Calculations on CaSrBa2Se4 [P2/m, monoclinic] (same cell size and shape as Ba2SrCaTe4) with revTPSS yield a calculated direct band gap of 2.341 eV. With PBEsol, we obtain for RhIr [P-3m1] an atomic volume of 13.8 A^3/atom. With MACE-MPA-0 (machine-learned potential), we obtain for PtTeO4 [I-4, tetragonal] a bulk modulus of 34 GPa. Calculations on ZnIn3PTeSe3 [P1] with r2SCAN yield an E_f of -0.62 eV atom⁻¹. With HSE06, we obtain for Al2Ag2MgBa [P-3m1, trigonal] a calculated band-gap energy of 0.00 eV. Calculations on wurtzite AlN [P63mc] (+0.75% shear strain between [0001] and [1-100]) with PET-OMat-S+D3(BJ) (machine-learned potential) yield an E_strain of 0.200 meV per atom and a τ_shear of 0.826 GPa. Calculations on Ti4N3 [I4/mmm, tetragonal] with PET-MAD-S 1.6 (machine-learned potential) yield a C44 of 129.8 GPa, a Poisson's ratio from the Hill-averaged bulk and shear moduli of 0.234, a longitudinal wave velocity of the polycrystalline aggregate of 8.807 km s⁻¹, a transverse elastic wave velocity in the polycrystal of 5.187 km s⁻¹ and a Debye temperature from elastic constants of 776.3 K. As measured, MgGeO3 (Pbca) has an optical gap of 5.68 eV (polycrystal, 295 K, diffuse reflectance). Calculations on ilmenite-type MgGeO3 [R-3] with HSE06 yield a calculated direct band gap of 6.150 eV. With LDA, we obtain for InNi2Zr [P63/mmc, hexagonal] an E_f of -0.47 eV atom⁻¹. When unstrained Co3Si (phase not stated) is measured, the band gap is 0 eV (metallic, no gap). Calculations on Co3Si [Pm-3m, cubic] (+1.5% equibiaxial strain in (111), other strain components zero) with HSE06 yield a calculated band-gap energy of 0.00 eV. In the lab, unstrained Sc2O3 (Ia-3) shows an electronic permittivity of 4 (square of refractive index) and a refractive index of 1.994 (at 589 nm). Calculations on scandia [Pbcn, orthorhombic] (same cell size and shape as In2O3) with PBEsol yield a lowest optical phonon frequency at Γ (imaginary shown as negative) of 91.48 cm⁻¹, a ⟨ε_∞⟩ of 5.034 and a polarization-averaged long-wavelength refractive index of 2.244. Calculations on monoclinic nickel diphosphide [C2/c, monoclinic] ((010) biaxial strain, ε = +1.5%) with PBEsol (remark: without LO-TO splitting) yield an ω_max(Γ) of 448 cm⁻¹. Calculations on Ir2RuVO8 [Immm, orthorhombic] with MN15-L (remark: doubtful: the cells may be in different spin or electronic states, so their differences needn't come from the stated change) yield a net spin moment of 0.11 μB per atom. With PBEsol, we obtain for CdPb3S2Se2 [R-3m, rhombohedral] a harmonic mean of the directional hole effective masses of 0.340 m_0, a Hill shear modulus of 24.09 GPa, a VRH Young's modulus of 63.93 GPa, a C11 of 87.99 GPa and a C12 of 48.63 GPa. With PBEsol, we obtain for Cs2GeP2 [Ibam, orthorhombic] ((100) biaxial strain, ε = -3.6%) (remark: without LO-TO splitting) an ω_max(Γ) of 370 cm⁻¹. Calculations on Ga2BP3 [I-4m2, tetragonal] with r2SCAN yield an atomic volume of 17.1 A^3/atom.